Task: estimate the DFT-r2SCAN result for PtV3 (P4/mmm, No. 123) (no spin).
Answer: ΔHf -0.3 eV atom⁻¹

Q: What does DFT-r2SCAN give for HfIr2NbSi2 (P2_1/m, No. 11)?
A: The ΔHf is -1.0 eV atom⁻¹.

Task: estimate the DFT-r2SCAN result for OsPV (Pnma, No. 62) (no spin).
Answer: ΔHf -0.5 eV atom⁻¹

Q: What does DFT-r2SCAN give for Hg2CdO2 (C2/m)?
A: The ΔHf is -0.7 eV atom⁻¹.

Q: What does DFT-r2SCAN give for Al4Fe5 (I4/mmm, No. 139)?
A: The ΔHf is -0.2 eV atom⁻¹.

Q: What does r2SCAN+rVV10 give for CrF6Mg2 (Pmn2_1, No. 31)?
A: The ΔHf is -3.5 eV atom⁻¹.

Q: What does DFT-r2SCAN give for CuPdSn (P4/nmm, No. 129)?
A: The ΔHf is -0.2 eV atom⁻¹.

Task: estimate the DFT-PBE result for Al2CO (Pna2_1, No. 33).
Answer: ΔHf -1.2 eV atom⁻¹

Q: What does DFT-r2SCAN give for As2Mn2Sr (I4/mmm, No. 139)?
A: The ΔHf is -0.9 eV atom⁻¹.

Q: What does DFT-r2SCAN give for CoGeHLu (P4/nmm, No. 129)?
A: The ΔHf is -0.6 eV atom⁻¹.

Q: What does optB86b-vdW give for AgSTl (Cmme, No. 67)?
A: The ΔHf is -0.2 eV atom⁻¹.
As measured, AgSTl (phase not stated) has a formation enthalpy of -72.9 kJ/mol, or -0.252 eV/atom (298 K, EMF).

Task: estimate the DFT-r2SCAN result for Eu2Ir2Si (C2/c, No. 15).
Answer: ΔHf -0.8 eV atom⁻¹

Task: estimate the r2SCAN+U result for MgSb2O6 (P-31m).
Answer: ΔHf -2.0 eV atom⁻¹
Experiment gives MgSb2O6 (bystromite (tetragonal), P42/mnm) a formation enthalpy of -1743 kJ/mol (powder, 298.15 K, high-temperature oxide melt solution calorimetry).

Q: What does DFT-r2SCAN give for Ba(NH2)2 (I4mm)?
A: The ΔHf is -0.5 eV atom⁻¹.
In the lab, Ba(NH2)2 (Cc) shows a formation enthalpy of -78.5 kcal/mol (298 K).

Q: What does DFT-HSE06 give for BCu3S3 (C222_1, No. 20)?
A: The ΔHf is -0.3 eV atom⁻¹.

Task: estimate the DFT-r2SCAN result for VIr2 (Pnma).
Answer: ΔHf -0.5 eV atom⁻¹